rock-salt FeH; DFT-r2SCAN; formation enthalpy: 0.06 eV per atom
thorium gold silicide (ThAu2Si2) in I4/mmm, #139, ISPIN = 1; DFT-PBE; crystal density: 11.68 g/cm³; cohesive energy (E_coh): 4.86 eV per atom; N(EF): 0.33 per eV per atom
Gd3Cu4Ge4 in Immm; DFT-r2SCAN; formation enthalpy: -0.65 eV per atom
lithium zinc oxide (Li6Zn5O8) in P1, #1; DFT-HSE06; computed energy band gap: 3.74 eV
lithium tin oxide (Li2Sn3O7) in C2/m, #12; mBJ; computed Eg (mBJ): 4.36 eV
indium aluminum phosphide (InAl2P3) in P61, #169; DFT-HSE06; formation enthalpy: -0.59 eV per atom
tungsten rhenium iridium boride (WReIrB6) in Cm, #8; DFT-r2SCAN; shear modulus: 210.9 GPa; Young's modulus (Y): 517 GPa
TiMoCN in R3m; DFT-r2SCAN; shear modulus: 176.3 GPa; Young's modulus (Y): 445 GPa
potassium gold molybdenum sulfide (KAuMoS4) in I-4, #82; DFT-r2SCAN; computed energy band gap: 1.15 eV
Ba2LaSbO6 in C2/m, #12; DFT-r2SCAN; net magnetic moment μ: 0.00 μ_B/atom
lithium nickel oxide (Li3Ni4O8) in C2/m, #12; r2SCAN+U; crystal density: 4.84 g/cm³; energy above the lowest-energy combination of other phases: 19 meV atom⁻¹
La3Y2Sb3As in P63/mcm, #193; the learned potential PET-MAD, at its own relaxed structure and not DFT's; volume V after geometry optimisation with a machine-learned force field: 29.44 A^3/atom; formation energy ΔEf with structures relaxed and evaluated by a machine-learned interatomic potential: -1.333 eV per atom; MLIP energy above competing phases (MLIP-relaxed structures): 105 meV atom⁻¹
silver cadmium selenide (Ag2CdSe2) in P21, #4; r2SCAN+rVV10; B0: 54 GPa
Pr2NiSiO6 in R-3, #148; DFT-r2SCAN; crystal density: 7.07 g/cm³; energy above the lowest-energy combination of other phases: 63 meV atom⁻¹
Ni2Se3S in P21, #4; r2SCAN+rVV10; formation enthalpy: -0.28 eV per atom
MnFeO2(OH)2 in Fdd2, #43; HISS; band gap calculated with HISS: 4.01 eV; computed HISS minimum direct gap minus fundamental gap: 0.09 eV
kesterite-type Cu2ZnSnS4; DFT-HSE06; computed Eg (direct): 1.34 eV
yttrium iron iridium silicide (Y4Fe3IrSi4) in P-4m2, #115; DFT-r2SCAN; crystal density: 6.27 g/cm³; energy above the lowest-energy combination of other phases: 68 meV atom⁻¹; cohesive energy (E_coh): 5.36 eV per atom; N(EF): 0.56 per eV per atom
SbICl8 in Cm, #8; r2SCAN+D4; formation enthalpy: -0.65 eV per atom
silver aluminum telluride (AgAlTe2) in Pna21, #33; DFT-HSE06; computed energy band gap: 2.17 eV [expt.: AgAlTe2 (chalcopyrite, I-42d): band gap = 2.35 eV]
Ti-Cu-In compound TiCu4In in F-43m, #216; DFT-r2SCAN; max. atomic moment: 0.90 μB; magnetization: 0.00 T; modulus of the electron spin polarization P(EF): 0.0 %; magnetic energy difference ΔE = E_other − EFM (lowest-energy other order): -4 meV per magnetic atom
potassium sodium aluminum nitride (K2NaAlN2) in Ibam, #72; DFT-r2SCAN; atomic volume: 16.0 A^3/atom
LiScSi2O6 in C2/c, #15; the Bethe-Salpeter equation (on r2SCAN's bands); lowest singlet exciton binding energy from the Bethe–Salpeter equation: 1.912 eV; first bright exciton energy above S1: 395 meV; energy of the first non-dark singlet exciton relative to the lowest singlet: 9 meV; total oscillator strength density of the lowest-lying bright exciton: 0.24 per nm³; oscillator strength f of the lowest-energy bright exciton, maximized over light polarization: 0.7 per nm³; energy of the lowest singlet exciton relative to the lowest triplet: 71.2 meV
rubidium gold oxide (RbAuO) in I4/mmm, #139; r2SCAN+rVV10; crystal density: 7.08 g/cm³; energy above the lowest-energy combination of other phases: -35 meV atom⁻¹; cohesive energy (E_coh): 3.43 eV per atom
Y2CdTe4 in Imma; r2SCAN+rVV10; computed Eg (direct): 0.64 eV
CaPtSi in P213; DFT-r2SCAN; crystal density: 6.85 g/cm³; energy above the lowest-energy combination of other phases: -46 meV atom⁻¹; cohesive energy (E_coh): 5.22 eV per atom; N(EF): 0.18 per eV per atom
PbZnF6 in R-3; DFT-r2SCAN; atomic volume: 13.8 A^3/atom [expt.: volume = 13.86 Å³/atom (diffraction)]
Ba2NiTeO6 in R-3m, #166; DFT-r2SCAN; atomic volume: 13.9 A^3/atom [expt.: volume = 13.87 Å³/atom (diffraction)]
HgHf(BO3)2 in P1; r2SCANh; computed Eg (direct): 3.59 eV; crystal density: 7.46 g/cm³; energy above the lowest-energy combination of other phases: 125 meV atom⁻¹
rhenium technetium chloride (ReTcCl8) in Pc, #7; r2SCAN+rVV10; crystal density: 3.96 g/cm³; energy above the lowest-energy combination of other phases: 11 meV atom⁻¹; cohesive energy (E_coh): 3.47 eV per atom
B2As in C2/m, start: r²SCAN; GW (G0W0@r2SCAN); computed energy band gap: 2.51 eV
Dy-Rh-In compound DyRh4In3 in Im-3m, #229; DFT-r2SCAN; crystal density: 11.13 g/cm³; energy above the lowest-energy combination of other phases: 15 meV atom⁻¹; N(EF): 0.47 per eV per atom